Simulation summary

With PBEsol, we obtain for CoNiGeSi (space group #26) a volume per atom of 12.2 Å³/atom.
With PET-MAD-S 1.6+D3(BJ) (machine-learned potential), we obtain for SrPbCl4 (space group P4/nmm) a volume per atom of 27.2 Å³/atom.
Calculations on the copper cobalt indium oxide CuCo2InO4 (space group #12) (biaxial ε_∥ = +2%, (001) plane) with PET-OMat-S (machine-learned potential) yield a volume per atom of 11.3 Å³/atom.
In experiments on Ag (Fm-3m), the volume is 17.05 Å³/atom (293 K, diffraction). With rSCAN, we obtain for Ag (space group Fm-3m) a volume per atom of 17.3 Å³/atom.